DFT results

TaV2W3 in Cmmm (+0.75% uniaxial strain along [100]) was studied in PET-OMat-S (machine-learned potential), where its volume equals 16 Å³ per atom.

Within LDA, LiPdGa2 intermetallic in Fm-3m is found to have a density of states within about 0.2 eV of the Fermi level of 0.213 states/eV per atom and a mean Fermi velocity of 10.99 10⁵ m/s.

TiIr4Al intermetallic in F-43m (constrained to the TiCo4Al lattice) was studied in LDA, where its density of states within about 0.2 eV of the Fermi level equals 0.545 states/eV per atom.

the copper manganese antimonide CuMnSb in I-4m2 (under biaxial strain of +0.75% in the (110) plane) was studied in PBEsol, where its calculated band gap equals 0.0 eV. Experiment gives unstrained CuMnSb (F-43m) a band gap of 0 eV (a metal, no gap).

Ge3N4 in I-43d (under biaxial strain of -0.75% in the (111) plane) was studied in PBEsol, where its energy relative to the unstrained cell equals 1.879 meV/atom and its mean in-plane stress, positive in tension equals -3.355 GPa.

Ni3Sn4 intermetallic in C2/m (under biaxial strain of -0.8% in the (010) plane) was studied in PET-OMAD-S (machine-learned potential), where its volume equals 17 Å³ per atom. In the lab, unstrained Ni3Sn4 (C2/m) shows a volume of 17.86 Å³/atom (diffraction).

Within RPBE, the iron cobalt silicide FeCoSi4 in R-3m (P = 10 GPa) is found to have a density of states within about 0.2 eV of the Fermi level of 0.552 states/eV per atom.

Within PET-MAD-S 1.6 (machine-learned potential), the barium strontium titanium oxide BaSrTi2O6 in Pm (P = 6 GPa) is found to have a volume of 12 Å³ per atom.

Within PBE, Mo4S5SeTe2 in Cm (under biaxial strain of -1.5% in the (100) plane) is found to have a calculated smallest direct gap of 0.853 eV.

cubic antiperovskite Ca3NP was studied in PBE, where its lowest optical phonon at the zone centre (negative if imaginary) equals 91.31 cm⁻¹.

Within PBE, WGe2 in I4/mmm is found to have a density of states within about 0.2 eV of the Fermi level of 0.302 states/eV per atom and a mean Fermi velocity of 4.564 10⁵ m/s.

MnNiAl2 in P4/mmm was studied in PBE, where its net magnetic moment equals 0.5 μB per atom. Measurements on Ni0.5Mn0.5Al (alloy, Pm-3m) find a saturation moment per atom of 0.385 μB (4 K, vibrating sample magnetometry).

Within PET-OMat-S (machine-learned potential), a nanosheet of tungsten niobium telluride WNbTe4 is found to have a mean in-plane Young's modulus of the sheet of 47.91 N/m.

PbGeCSi in Pm (+1.5% biaxial strain in the (001) plane, other dimensions held) was studied in PBEsol, where its mean distance to the nearest neighbour equals 2.093 Å, its shortest distance from Ge to its first shell of neighbours equals 2.373 Å and its longest distance from Ge to its first shell of neighbours equals 2.505 Å.

Within PBE, K2Sb2TiS6 in P-3 (remark: doubtful: it includes the strain energy of another functional's geometry) is found to have a formation energy of -0.9 eV per atom.

NiCoCu2In2 intermetallic in P-6m2 was studied in PBE, where its density equals 8.909 g/cm³, its mean distance to the nearest neighbour equals 2.566 Å, its lattice constant a equals 4.406 Å, its lattice constant c equals 5.258 Å and its mean distance from the Co site to its 11 nearest neighbours equals 2.731 Å.

the copper indium iodide CuInI4 in R-3m was studied in PBE, where its calculated band gap equals 0.0 eV.

Within PET-MAD-S 1.6 (machine-learned potential), 2H-Ge ([11-20], [0001] shear strain component = +1.2%) is found to have a lowest optical phonon at the zone centre (negative if imaginary) of 60.95 cm⁻¹.

rock-salt CsF in Fm-3m was studied in PBEsol, where its calculated band gap equals 5.4 eV. Experimentally, CsF (Fm-3m) has a band gap of 10.0 eV.

the scandium indium aluminum nitride ScInAl2N4 in P4/mmm was studied in PET-OMat-S (machine-learned potential), where its volume equals 11 Å³ per atom.

Within PBEsol, Hg4SSeTe2 in P-42m (remark: without LO-TO splitting) is found to have a highest zone-center phonon frequency of 225 cm⁻¹.

Within PBEsol, the tin germanide SnGe11 in P3m1 is found to have a volume of 24 Å³ per atom.

Within PBE, NaGeNO in Pca21 ([001], [010] shear strain component = +3%) is found to have a calculated smallest direct gap of 3.025 eV.

Within PBEsol, PbTe2O5 in P21/c (remark: doubtful) is found to have a mean electron effective mass of 0.84 electron masses.

Within MACE-MPA-0 (machine-learned potential), NiFeGe2O6 in R-3 (remark: not the ground state) is found to have a volume of 11 Å³ per atom.

Within revPBE+U, tetragonal TiPbO3 in P4mm is found to have a volume of 15 Å³ per atom. Experiment gives it a volume of 12.66 Å³/atom (90 K, diffraction).

Al2PAs in P3m1 (-1.6% uniaxial strain along [0001]) was studied in SevenNet-l3i5 (machine-learned potential), where its volume equals 22 Å³ per atom.

Within PBEsol, TaNbN2 in Imm2 is found to have a longest distance from N to its first shell of neighbours of 2.219 Å.

Al4P2AsSb in Cm was studied in PBE, where its formation energy equals -0.4 eV per atom.

the cesium thallium titanium fluoride CsTlTiF6 in P3m1 was studied in revTPSS (remark: doubtful), where its hole mass (harmonic mean over directions) equals 2.748 m_e.

AlCu intermetallic in P4/mmm (under uniaxial strain of -2.25% in the [110] direction) was studied in EAM (force field) (remark: doubtful: it relaxed to a cell whose proportions differ from the given one's by over 8%), where its volume equals 13 Å³ per atom. In experiments on unstrained AlCu (C2/m), the volume is 14.03 Å³/atom (diffraction).

Within LDA, the cadmium chloride CdCl2 in R-3m ([0001], [1-100] shear strain component = +3%) is found to have an energy relative to the unstrained cell of 0.435 meV/atom and a shear stress of 0.194 GPa.